Calculated properties

At the r2SCAN+rVV10 level, the (100) surface of Li₃In₃SiTe₄Se₄ (P2, no. 3) shows a surface energy γ of 0.59 J/m2. At the r2SCAN meta-GGA level, TaMoS₄ (Pbcm, no. 57) shows a bulk modulus of 41 GPa. According to r2SCAN meta-GGA, CdIn₂Se₂S₂ (F4̄3m, no. 216) has a V/N of 25.0 A^3/atom. At the r2SCAN meta-GGA level, CsSb₄O₆Cl (P6/mmm, no. 191) shows a calculated density of 4.41 g/cm3, a formation energy with respect to competing phases of 53 meV per atom and a cohesive energy of the solid of 3.90 eV atom⁻¹. At the r2SCAN meta-GGA level, the (331) surface of ZrOsIrAl (F4̄3m, no. 216) (remark: may be polar) shows a surface energy γ of 2.75 J/m2. At the r2SCAN+U level, a neutral O vacancy in CaFeO3 (Pnma) (O-rich) shows a formation energy E_f of 1.02 eV. At the r2SCAN meta-GGA level, the (011̄3) surface of Cd₃Te₂S (P3m1, no. 156) shows a surface energy γ of 0.31 J/m2. At the r2SCAN+U+rVV10 level, PbMn4O9 (C2/m) shows an energy cost of exfoliation per unit area (ΔE_exf) of 22.5 meV/Å^2 and an E_exf (no vdW term) of 8 meV/Å^2. At the r2SCAN meta-GGA level, K₃Sc₃Po₂Se₄ (C2/m, no. 12) shows a total magnetic moment per atom of 0.00 Bohr magnetons per atom. At the r2SCAN+rVV10 level, Mg₅InAl₉Te₂₀ (I4̄, no. 82) shows a bulk modulus of 31 GPa. At the r2SCAN meta-GGA level, the (211) surface of Ti5CuAl4 (P4/m) shows a surface energy γ of 1.82 J/m2. At the DD-r2SCANH with spin-orbit coupling level, CuMgBe₂AlO₅ (R3m, no. 160) shows a smallest vertical gap relative to the band gap Eg, both from DD-r2SCANH of 0.09 eV. At the HSE06 hybrid DFT level, hydrogen trititanate (Ti₃O₅(OH)₂) (Cm, no. 8) shows a computed direct band gap of 4.72 eV, a calculated density of 3.15 g/cm3 and a formation energy with respect to competing phases of 42 meV per atom. As measured, Ti3O5(OH)2 (layered trititanate, C2/m) has a band gap of 3.65 eV (nanostructure, UV-vis diffuse reflectance). According to r2SCAN0, YMg₁₅ScSi₇O₃₂ (Cm, no. 8) has a total magnetic moment per atom of 0.00 Bohr magnetons per atom. At the r2SCAN meta-GGA level, the (101̄2) surface of Zr₅Al₃C (P6₃/mcm, no. 193) shows a surface energy γ of 1.89 J/m2. At the HSE06 hybrid DFT level, ThSiC₂ (I4̄2d, no. 122) shows a computed direct band gap of 0.91 eV and a computed band gap including spin-orbit coupling of 0.86 eV. At the r2SCAN+rVV10 level, the (302̄) surface of In₅SbAs₂P₂ (C2, no. 5) shows a surface energy γ of 0.70 J/m2. At the r2SCAN+U level, Fe₈TiO₁₄ (R3, no. 146) shows a V/N of 10.3 A^3/atom. At the r2SCAN meta-GGA level, the (001) surface of NiAu30ZnTl16As4P28 (Pm) (slab: large) shows a meta-GGA (r2SCAN) adsorption energy for *H of -0.16 eV, a ΔE_CO* (r2SCAN) of -1.46 eV and a r2SCAN adsorption energy of H relative to that of CO of 1.30 eV. According to r2SCAN+rVV10, a neutral missing In atom (v_In) in chalcopyrite-ordered In₀.₅Ga₀.₅As (In-rich) has a formation energy E_f of 3.64 eV. At the r2SCAN meta-GGA level, the (0001) surface of Zn₈Hf₁₂N₉ (P3̄, no. 147) shows a work function Φ of 4.09 eV. At the r2SCAN meta-GGA level, HfTi₂Ga (P3̄m1, no. 164) shows a V/N of 17.6 A^3/atom. At the r2SCAN+U level, MoTeO₆ (P1̄, no. 2) shows a rigidity modulus of 86 GPa and an E of 189 GPa. At the DD-r2SCANH with spin-orbit coupling level, Ra2ZnTeO6 (P63mc) shows a smallest vertical gap relative to the band gap Eg, both from DD-r2SCANH of 0.00 eV.